compound  space group  case  functional  remark  static dielectric constant κ  experiment
Y₄SiGe₃O₁₄  Pm  -  DFT-PBEsol  -  11  -
Mg₂GeO₄  P3̄m1  -  DFT-PBEsol  -  8  -
Cs₄ClBr₃  Pm3̄m  lattice fixed to that of Fr₄ClBr₃  DFT-PBEsol  -  8  -
Al5P2As3  C2  -  DFT-PBEsol  -  11  -
MgZrIrAl  F-43m  -  SG4  -  37  -
davemaoite (CaSiO₃)  Pm3̄m  +1% strain applied along the [001] axis  DFT-PBEsol  -  22  unstrained CaSiO3 (wollastonite, P-1): static permittivity 6.17 (293 K)
4H-ZnS  -  under +6.75% shear between [11̄00] and [112̄0]  DFT-PBEsol  -  9  unstrained ZnS (F-43m): static permittivity 8.9 (300 K, oscillator fit to infrared reflectivity)
LiAlTe2  P-3m1  -  DFT-PBEsol  -  21  -
Cs₃RbBr₄  Cmmm  -  DFT-r2SCAN  -  5  -
Y₂VAsO₈  I4̄m2  -  DFT-PBEsol  -  11  -
BeZn₄SeTe₄  Imm2  -0.75% equibiaxial strain in (001)  DFT-r2SCAN  -  10  -
AgGaSe₂O₈  C2/m  -1% equibiaxial strain in (001)  DFT-r2SCAN  -  9  -
YScO3  P63/mmc  -  DFT-PBEsol  -  22  YScO3 (amorphous): static permittivity 17 (film)
PbB2SnO6  R-3  -  DFT-PBEsol  -  15  -
SrBa3S4  R-3m  -  DFT-PBEsol  -  14  -
BeCd₂SeTe₂  Imm2  -  DFT-PBEsol  doubtful  12  -